| Compound | Space group | System | Theory | Remark | Result | observed |
|---|---|---|---|---|---|---|
| SnHf$_{3}$O$_{8}$ | P3m1 | +1.6% equibiaxial strain in (0001) | DFT (LDA) | - | mean electron mass 1.13 electron masses | - |
| Hf$_{2}$SiN$_{4}$ | Pm | - | DFT (LDA) | doubtful | mean electron mass 1.05 electron masses | - |
| PdNi$_{3}$Ge$_{4}$ | Pm | - | DFT-PBE | - | energy of formation -0.27 eV per atom | - |
| HfSiO$_{4}$ | Cmmm | shear strain of +4.5% between the [010] and [100] directions | HSE06@PBE | - | theoretical smallest direct gap 3.812 eV | - |
| MoSnS4 | Cmmm | - | DFT (r2SCAN) | - | longest distance from S to its first shell of neighbours 2.901 Å | - |
| AuCuO$_{4}$Cl$_{2}$ | - | free-standing 2D crystal | DFT (r2SCAN) | - | electron affinity 6.12 eV | - |
| Hf$_{2}$S$_{3}$Se | P3m1 | -1.5% equibiaxial strain in (0001) | hybrid DFT (HSE06) | - | theoretical smallest direct gap 2.115 eV | - |
| wurtzite GaAs | - | -0.75% axial strain in the [0001] direction | DFT-PBEsol | - | energy relative to the unstrained cell 0.583 meV/atom; uniaxial stress, positive in tension -1.069 GPa | - |
| MgBiSbSe4 | C2/m | +1% uniaxial strain along [100] | DFT-PBEsol | doubtful: the differences between the cells may be largely numerical noise or rounding | mean electron mass 0.27 electron masses | - |
| Ta2O5 | Pmmn | at 12 GPa | DFT-PBE | without LO-TO splitting | top optical phonon 1059 cm⁻¹ | - |
| NaLaTi$_{2}$O$_{6}$ | P4/mmm | in the NaLaZr$_{2}$O$_{6}$ lattice | DFT (r2SCAN) | - | theoretical band gap 1.92 eV | - |
| hcp Ag | - | +1.5% equibiaxial strain in (11$\bar{2}$0) | DFT (r2SCAN) | doubtful: the k-mesh, or the interpolation on it, may be too coarse | lattice constant c 4.808 Å; mean distance to the nearest neighbour 2.866 Å; shortest distance from Ag to its first shell of neighbours 2.866 Å; longest distance from Ag to its first shell of neighbours 2.936 Å | unstrained Ag (P63/mmc): a = 2.93, c = 4.79 Å (diffraction) |